Computed values

Calculations on Ti2PdNiSi4 (space group Pm) (P = 4.5 GPa) with r2SCAN meta-GGA yield an average volume per atom of 14 Å³ per atom.

Experimentally, CdTe (F-43m) has a volume of 34.01 Å³/atom (diffraction). With DFT-LDA, we obtain for CdTe (space group P6422) an average volume per atom of 30 Å³ per atom.

With DFT (PBE), we obtain for a free-standing 2D crystal of VSnSe4 (uniaxial strain of -1% parallel to the shortest primitive vector) a work function Φ of 5.3 eV.

With r2SCAN meta-GGA, we obtain for Cs2HgTe2 (space group Pbam) (remark: doubtful: it includes the strain energy of another functional's geometry) a ΔH_f of -0.9 eV per atom.

With r2SCAN meta-GGA, we obtain for zircon-type EuVO4 (remark: doubtful: it includes the strain energy of another functional's geometry) a ΔH_f of -3.0 eV per atom.

Calculations on Co5Ge2Si3 (space group P4/mmm) with SevenNet-l3i5 (machine-learned potential) yield a minimum optical phonon frequency ω_min at the Γ point (imaginary modes negative) of -47.59 cm⁻¹.

Calculations on SnSi2Ge3 (space group C222) with GFN1-xTB (tight binding) (remark: without LO-TO splitting) yield a maximum zone-center phonon frequency (no LO-TO splitting) of 344 cm⁻¹.

Calculations on ordered HfW0.5Mo1.5N3 (space group P3m1) (P = 4.5 GPa) with r2SCAN meta-GGA yield a near-Fermi-level density of states (DOS, window half-width ≈ 0.4 eV) of 0.379 states/eV per atom.

Calculations on PdAu (space group Pm-3m) with r2SCAN meta-GGA (remark: doubtful: it includes the strain energy of another functional's geometry) yield a ΔH_f of -0.1 eV per atom.

Calculations on FeNiN (space group P4/mmm) (biaxial ε_∥ = +0.5%, (001) plane) with DFT (PBEsol) yield a net magnetic moment μ of 0.8 μB per atom.

With PBE0@PBE, we obtain for ZnSiO3 (space group Ibam) a calculated E_g (direct) of 6.388 eV.

Calculations on Zr3GeO8 (space group I-42m) with HSE06@PBE yield a calculated energy band gap of 6.0 eV.

With DFT (PBE), we obtain for TaNbN (space group Cm) (+1.6% [100] uniaxial strain, lateral dimensions fixed) a near-Fermi-level density of states (DOS, window half-width ≈ 0.2 eV) of 0.383 states/eV per atom, a strain energy per atom of 4.441 meV/atom and a σ (uniaxial, tension positive) of 6.760 GPa.

With MACE-MPA-0 (machine-learned potential), we obtain for Li4OS (space group P-43m) (remark: without LO-TO splitting) a maximum zone-center phonon frequency (no LO-TO splitting) of 716 cm⁻¹.

Calculations on MgScGaO4 (space group R3m) (biaxial ε_∥ = +1.6%, (0001) plane) with WC yield a calculated E_g (direct) of 3.212 eV.

In the lab, unstrained NbN (δ, cubic, Fm-3m) shows a band gap of 0 eV (a metal, no gap). With DFT-LDA, we obtain for delta′-NbN (space group P63/mmc) (+2% uniaxial strain along [0001]) a calculated energy band gap of 0.0 eV.

With r2SCAN+rVV10, we obtain for WSeTe (space group P63mc) a ΔH_f of -0.3 eV per atom.

Calculations on Mo5Ag (space group P2/m) (under uniaxial strain of +1% in the [001] direction) with DFT (PBE) yield an a-axis length of 2.699 angstrom, a lattice parameter b of 4.470 angstrom, a unit-cell edge length c of 8.039 angstrom, a mass per unit volume of 10.07 g/cm³, a ⟨d_NN⟩ of 2.699 angstrom and a min. Ag–1NN distance of 2.699 angstrom.

Calculations on Ni4TiPbO8 (space group F-43m) (on the lattice of Ni4TiGeO8) with RPBE yield a net magnetic moment μ of 0.6 μB per atom.

With PBE+D4, we obtain for ordered Ga0.5Al0.5P0.25As0.75 (space group Cm) (under uniaxial strain of +1% in the [100] direction) a harmonic mean of the directional hole effective masses of 0.185 mₑ.

Calculations on NbC (space group P63/mmc) with DFT (PBE) yield a near-Fermi-level density of states (DOS, window half-width ≈ 0.2 eV) of 0.463 states/eV per atom and a mean magnitude of the group velocity on the Fermi surface of 4.939 10⁵ m/s.

Calculations on Sn3S2Se (space group P-3m1) (under uniaxial strain of +0.5% in the [11-20] direction) with PET-MAD-S 1.6 (machine-learned potential) yield a strain energy per atom of 0.107 meV/atom and a σ (uniaxial, tension positive) of 0.279 GPa.

Calculations on a free-standing 2D crystal of ordered PbSe0.5Te0.5 with HSE03 yield a calculated E_g (direct) of 1.241 eV.

Calculations on SnSSe (space group C2/m) with PBE+D3(BJ) yield a ΔE relative to the Cm ordered structure (50% unlike pairs) of -3.323 meV/atom.

Calculations on Mn3FeCo12 (space group P4/mmm) with DFT-LDA yield a ΔH_f of 0.0 eV per atom.

With r2SCAN meta-GGA, we obtain for ordered W0.25Mo0.75Se2 (space group Pmm2) (remark: doubtful: the result may have an error that comes from the set-up or the analysis) an effective mass of electrons of 0.88 mₑ.

Measurements on Ga0.25Al0.75N (alloy, wurtzite, P63mc) find a band gap of 5.25 eV (film, 300 K, deep-UV photoluminescence). With GW (G₀W₀@PBEsol), we obtain for ordered Ga0.25Al0.75N (space group P3m1) (using the InAl3N4 cell parameters) a calculated energy band gap of 3.8 eV.

With DFT (PBEsol), we obtain for In2GaNAs2 (space group P3m1) (remark: without LO-TO splitting) a maximum zone-center phonon frequency (no LO-TO splitting) of 551 cm⁻¹.

With rev-vdW-DF2, we obtain for MgPb3O4 (space group I4mm) (biaxial ε_∥ = +0.75%, (001) plane) a strain energy per atom of 0.780 meV/atom and an average in-plane stress (σ_xx + σ_yy)/2 (tensile > 0) of 0.875 GPa.

In the lab, Nd2NiO4 (I4/mmm) at ambient pressure shows a volume of 12.96 Å³/atom (diffraction). With DFT (PBE), we obtain for Nd2NiO4 (space group I4/mmm) (at 9 GPa) (remark: not the ground state) an average volume per atom of 12 Å³ per atom.

Calculations on Ba2PdHgO4 (space group P4/mmm) with DFT (PBEsol) yield a ΔH_f of -1.6 eV per atom.

With r2SCAN meta-GGA, we obtain for GeSi2C2Sn (space group Imm2) (remark: doubtful: it includes the strain energy of another functional's geometry) a ΔH_f of 0.2 eV per atom.